Crystal & Symmetry & System & Functional & Remark & Result & lab value \\
\hline
USb2 & Pnma & - & LDA & doubtful: differences from other cells or methods may come from unequal k-meshes, smearings or other settings & DOS spin polarization near E$_{F}$ 81.22 % & - \\
KNa2P & R3m & - & PET-MAD-S 1.6 (machine-learned potential) & - & wavenumber of the lowest-lying optical phonon at the Brillouin zone centre (negative if imaginary) 72.49 cm-1 & - \\
trigonal Hg$_{3}$Mg$_{3}$SSe$_{5}$ & P3m1 & - & HSEsol & - & computed minimum vertical band gap 0.739 eV & - \\
cubic TiV$_{4}$Mo & F$\bar{4}$3m & - & r2SCAN & - & speed of sound (longitudinal, polycrystalline) 5.880 km/s; polycrystalline shear wave velocity 2.094 km/s; Debye temperature Θ$_{D}$ from the average sound velocity 291.5 K & - \\
orthorhombic PbAg$_{2}$GeO$_{4}$ & I222 & at 8 GPa & r2SCAN & - & average volume per atom 14 Å3/atom & - \\
PbFCl-type lanthanum fluoride sulfide & - & - & PBEsol & - & wavenumber of the lowest-lying optical phonon at the Brillouin zone centre (negative if imaginary) 89.89 cm-1 & - \\
rhombohedral HfNF & R$\bar{3}$m & - & SevenNet-0 (machine-learned potential) & - & single-crystal elastic constant C44 84.73 GPa; polycrystalline Poisson's ratio ν (Hill average) 0.353; speed of sound (longitudinal, polycrystalline) 5.155 km/s; polycrystalline shear wave velocity 2.460 km/s; Debye temperature Θ$_{D}$ from the average sound velocity 364.0 K & - \\
BaZrN2 & P4/nmm & - & DSH & - & computed bandgap 2.4 eV & band gap 1.97 eV (polycrystal, optical absorption edge) \\
Ti2VNi3 & R-3m & - & PET-OMat-S (machine-learned potential) & - & average volume per atom 13 Å3/atom & - \\
orthorhombic Ag$_{3}$Sn$_{5}$ & Pmmm & - & PBEsol & doubtful & density of electronic states g(E) within roughly 0.2 eV on either side of the Fermi level 0.334 states/eV per atom & - \\
tetragonal Sr$_{2}$Pd$_{3}$ZnGe$_{4}$ & P$\bar{4}$m2 & +1% uniaxial strain along [001], other dimensions held & HSE06 & - & density of electronic states g(E) within roughly 0.2 eV on either side of the Fermi level 0.372 states/eV per atom; total energy per atom referenced to zero strain 0.809 meV atom⁻¹; uniaxial normal stress (compression negative) 1.158 GPa & - \\
tetragonal MnNiGa$_{4}$ & P4/mmm & - & SCAN & - & density of electronic states g(E) within roughly 0.2 eV on either side of the Fermi level 0.469 states/eV per atom; DOS spin polarization near E$_{F}$ -12.92 %; maximum site-projected spin moment 3.377 μB & - \\